{"compound": "Fe3Al2", "space_group": "Fdd2, #43", "method": "PBEsol", "volume [Å³ per atom]": 12.1}
{"compound": "ordered BaSi0.25Ge0.75N2", "space_group": "P-4, #81", "method": "HSE06", "volume [Å³ per atom]": 15.3}
{"compound": "AgInSe2", "space_group": "P21", "expt.": "AgInSe2 (I-42d): volume = 27.27 Å³/atom (diffraction)", "method": "r2SCAN", "volume [Å³ per atom]": 28.3}
{"compound": "CrRhAs", "space_group": "P-62m, #189", "expt.": "volume = 14.58 Å³/atom (diffraction)", "method": "r2SCAN", "remark": "not the ground state", "volume [Å³ per atom]": 15.0}
{"compound": "Sb3AsS6", "space_group": "Pmc21", "method": "rVV10", "volume [Å³ per atom]": 24.8}
{"compound": "GeBi3O7", "space_group": "C2221, #20", "method": "r2SCAN", "volume [Å³ per atom]": 13.7}
{"compound": "ordered FeSi0.25Ge0.75", "space_group": "Im-3m, #229", "method": "SCAN", "volume [Å³ per atom]": 11.2}
{"compound": "CaMgNi3O8", "space_group": "Cm", "method": "PBEsol", "volume [Å³ per atom]": 10.3}
{"compound": "ordered NaInAs0.75P0.25", "space_group": "P1, #1", "method": "r2SCAN", "volume [Å³ per atom]": 26.5}
{"compound": "InAlO3", "space_group": "Pnma, #62", "method": "PBEsol", "volume [Å³ per atom]": 9.8}
{"compound": "dilithium oxide", "space_group": "P42/mnm, #136", "expt.": "Li2O (Fm-3m): volume = 8.22 Å³/atom (diffraction)", "method": "rigid-ion Morse (force field)", "volume [Å³ per atom]": 10.0}
{"compound": "PbTi2SnO6", "space_group": "Amm2, #38", "method": "MACE-MPA-0 (machine-learned potential)", "remark": "doubtful: it relaxed to a cell whose proportions differ from the given one's by over 8%", "volume [Å³ per atom]": 14.5}
{"compound": "Ag7Cu3", "space_group": "P4/mmm", "method": "PET-OMAD-S (machine-learned potential)", "volume [Å³ per atom]": 15.0}
{"compound": "As4SeS3Br4", "space_group": "Cm, #8", "method": "LDA", "volume [Å³ per atom]": 24.1}
{"compound": "Nb3TeSe", "space_group": "Fmm2, #42", "method": "r²SCAN+D3(BJ)", "volume [Å³ per atom]": 20.9}
{"compound": "MgSc5CuNi5", "space_group": "Cm", "method": "PET-OMat-S (machine-learned potential)", "volume [Å³ per atom]": 15.8}